Calculations on the (010) facet of Hf3ZrN4 (C2/m) (film thickness 8.0 Å) with DFT-LDA (remark: doubtful: it includes the strain energy of another functional's geometry) yield a surface formation energy of 3.41 J/m².
With DFT (PBEsol), we obtain for Ga6AlInO12 (P1) an average volume per atom of 10.8 Å³/atom.
With DFT-LDA, we obtain for the (110) facet of IrSbS (Pmn2_1) (film thickness 12.1 Å) an average nearest-neighbor distance ⟨d_NN⟩ of 2.397 Å, a film thickness (nucleus to nucleus) of 10.39 Å and a min. internuclear distance of 2.254 Å.
With DFT-LDA, we obtain for a sheet of SbTaSe4 (Cm) (2-layer slab) a DOS near E_F (about ±0.2 eV) of 0.304 states/eV per atom.
Experiment gives Li3PO4 (Pmn21) a volume of 9.72 Å³/atom (diffraction). Calculations on beta-lithium phosphate with DFT (PBE) yield an average volume per atom of 10.1 Å³/atom.
Calculations on a sheet of SnPtS2Se2 (P2/m) (2-layer slab) with r2SCAN+rVV10 yield a conduction band minimum below the vacuum level of 4.82 eV.
Calculations on SiGe3As4O2 (P1) with PBE+D3 yield an average electron effective mass of 0.27 m₀.
With r2SCAN+D3(BJ), we obtain for the (010) surface of HfTaNbC3 (Imm2) (6.7 Å film) a surface formation energy of 2.03 J/m².
Calculations on a Sn_Zr center (site 1 of 2) in HfZr3Nb2N6 (P-6m2) (8.33% Sn doping) with r2SCAN+D3(BJ)-ATM yield a DOS near E_F (about ±0.4 eV) of 0.320 states/eV per atom.
Experimentally, BaO (Fm-3m) has an electron affinity of 0.57 eV (powder, quoted from Tsou and Hensley). With HSE06@PBE, we obtain for the (110) facet of rock-salt barium oxide (film thickness 9.9 Å) a conduction band minimum below the vacuum level of 1.13 eV.
Calculations on TaNbSi2C4 (P-42m) with PET-OMat-S (machine-learned potential) yield an average volume per atom of 12.4 Å³/atom.
In experiments on NaCl (Fm-3m), the surface energy is 0.3 J/m² (experimental). With DFT (PBE), we obtain for the (110) facet of rock-salt sodium chloride (film thickness 8.0 Å) a surface formation energy of 0.31 J/m².